1. hexagonal boron nitride, Al_{B}–B_{N} center: r²SCAN (remark: B_N(+1) may not be converged) E_b (Al_{B}⁰ + B_{N}⁺ -> (Al_{B}-B_{N})⁺, positive means attraction) 1.77 eV
2. low quartz (silica), V_{Si}–Li_{i} center: HSE06 (remark: the host may rearrange around v_Si–Li_i(0)) E_b (neutral pair from neutral constituents, positive means attraction) 5.47 eV
3. Ti2Pr2O5S2 in I4/mmm, (1 0 7) surface plane, S-terminated, with PrO, Ti, S, O, O, O, PrO and Ti beneath, from the bulk band edges: r²SCAN (remark: 4f levels left out) valence band maximum below the vacuum level 6.62 eV
4. RhSbSe in P213, Br_{Se} defect: HSE06 (remark: further charges may be stable) ε(+/0) − E_v 1.14 eV, donor ionization energy (+/0) 0.05 eV
5. Nb2Tl4S11 in P-1, (0 0 1) surface plane, Tl-terminated, with S beneath, from the bulk band edges: HSE06 CBM depth below vacuum 3.56 eV
6. PbAs2O6 in P-31m, Mo_{As} defect, in the growth that favours it most: r2SCAN with HSE06 band edges ΔH_f (E_F = E_VBM + E_g/2) 1.18 eV
7. ZnCdMg2O4 in I-42m, In_{Cd} defect, in the growth that favours it most: r2SCAN with HSE06 band edges (remark: further charges may be stable) ΔH_f (E_F = E_VBM + E_g/2) -0.78 eV
8. MgCd2ZnSe4 in I-4, Cd vacancy, site 2c at 0 0.5 0.25: r2SCAN+rVV10 with HSE06 band edges N_unpaired (q = +2) 0.00, N_unpaired (q = -1) 1, N_unpaired (q = -2) 0.00
9. GeSe2O6 in P21/c: r2SCAN with HSE06 band edges Fermi-level limit for hole doping measured upward from the top of the valence band 1.11 eV, n-type Fermi-level limit below the conduction band edge 1.26 eV
10. germanium phosphide (GeP) in P-3m1: r2SCAN+rVV10 average volume per atom 19.6 Å3/atom; vs measured: GeP (C2/m): volume 20.75 Å³/atom (90 K, diffraction)
11. Cd4TeSe3 in R3m, H_{i} defect: HSE06 ε(+/0) − E_v 0.90 eV, donor ionization energy (+/0) 0.01 eV
12. RuYO4 in P21/c, (1 0 -1) surface plane, Y-terminated, with RuO beneath, from the bulk band edges: r²SCAN valence band maximum below the vacuum level 5.32 eV
13. Ba6Ag3Au in P21/m, neutral Ba vacancy, site 2e at 0.74 0.25 0.68, Ba-rich: r²SCAN unrelaxed E_form 1.49 eV, change in total magnetization -1.2 Bohr magnetons
14. Na2HgO2 in I4/mmm, Na vacancy, in the growth that favours it most: r2SCAN with HSE06 band edges (remark: further charges may be stable) ΔH_f (E_F = E_VBM + E_g/2) 1.73 eV
15. Ag2Sr in Imma, (0 0 1) surface plane, Sr-terminated, with 2 Ag beneath: r²SCAN surface relaxation Δz of the outer Sr atoms (relative to the slab center, outward positive) -0.18 angstrom
16. monoclinic hafnium oxide in P21/c, S_{O}–Ti_{Hf} center: PBE0 E_b (S_{O}⁴⁺ + Ti_{Hf}⁰ -> (S_{O}-Ti_{Hf})⁴⁺, positive means attraction) 1.58 eV, E_b (S_{O}²⁺ + Ti_{Hf}⁰ -> (S_{O}-Ti_{Hf})²⁺, positive means attraction) 0.75 eV, E_b (S_{O}⁰ + Ti_{Hf}⁰ -> (S_{O}-Ti_{Hf})⁰, positive means attraction) 0.75 eV, E_b (S_{O}⁰ + Ti_{Hf}⁻ -> (S_{O}-Ti_{Hf})⁻, positive means attraction) 0.68 eV, E_b (S_{O}⁰ + Ti_{Hf}²⁻ -> (S_{O}-Ti_{Hf})²⁻, positive means attraction) 0.76 eV
17. SnY2Te4 in C2/m, (4 0 -1) surface plane, terminated by half a plane of Sn, with Te beneath: r2SCAN+rVV10 surface relaxation Δz of the outer Sn atoms (relative to the slab center, outward positive) -0.27 angstrom
18. strontium lanthanum gallate (SrLaGaO4) in I4mm, Si_{Ga} defect: HSE06 (remark: further charges may be stable) ε(+/0) − E_v 4.77 eV, donor ionization energy (+/0) 0.01 eV
19. alpha-vanadyl sulfate in P4/n: r2SCAN+U+rVV10 calculated smallest direct gap 1.95 eV
20. AlMnAg2Se4 in I-4, (1 0 1) surface plane, terminated by half a plane of Ag, with Se and Mn beneath and, on the other side, terminated by half a plane of Ag, with Se beneath: r2SCAN+rVV10 average surface energy 0.56 J m⁻², average of the principal surface stresses (mean of both faces, tension positive) 0.0 N/m
21. MgGe2O5 in P-1, Ge_{i} defect: r2SCAN with HSE06 band edges ε(2+/0) − E_v 3.51 eV, E_c − ε(2+/0) 1.15 eV
22. copper(I) sulfate (Cu2SO4) in Fddd, (0 0 1) surface plane, CuO2-terminated, with S beneath: r2SCAN+rVV10 surface relaxation Δz of the outer Cu atoms (relative to the slab center, outward positive) -0.16 angstrom, surface relaxation Δz of the outer O atoms (relative to the slab center, outward positive) -0.01 angstrom
23. Ge3TeSe2 in P3m1, (11-20) surface plane, Ge3TeSe2-terminated, with Ge3TeSe2 beneath: r2SCAN+rVV10 tensile surface stress τ averaged over in-plane directions 0.4 N/m
24. BaCuPO4F in P212121, (0 1 0) surface plane, terminated by half a plane of O, with half a plane of O, Cu, O, P, F, BaO, BaO, F, P, O, Cu, 2 O, 2 O and Cu beneath, from the bulk band edges: HSE06 CBM depth below vacuum 4.03 eV
25. Al4SbAs3 in P-43m, As_{i} defect, in the growth that favours it most: r2SCAN+rVV10 with HSE06 band edges ΔH_f (E_F = E_VBM + E_g/2) 3.59 eV
26. tau-manganese aluminum in P4/mmm, dilute limit of Mg doping: r²SCAN (remark: it replaces Mn) solution enthalpy at the solid solubility limit 0.54 eV, volume change ΔV 7.6 Å³ per solute atom
27. Li3Cs2I5 in C2/m, (0 0 1) surface plane, terminated by half a plane of Li, with I beneath: r2SCAN+rVV10 specific surface energy 0.20 J m⁻²
28. Pd2ErSi in Pnma, V_{Er}⁰ defect, Er-rich: r²SCAN formation energy 3.59 eV
29. PtTe in R-3m: r2SCAN+rVV10 minimum Pt–Te interatomic distance 2.60 angstrom
30. TaNbSi2As2 in P4mm, (100) surface, ending in half a plane of TaSiAs over NbSiAs: r²SCAN WF 4.69 eV
31. hafnium trisulfide (HfS3) in Cmcm, As_{S} defect, site 8g at 0.2 0.91 0.25: r2SCAN+rVV10 with HSE06 band edges acceptor ionization energy (0/-) 1.20 eV, E_c − ε(0/-) 0.59 eV
32. Hf3Sr2O8 in C2/m, Al_{Hf} defect, site 4h at 0 0.26 0.5: r2SCAN with HSE06 band edges (remark: further charges may be stable) acceptor ionization energy (0/-) 1.33 eV, E_c − ε(0/-) 4.62 eV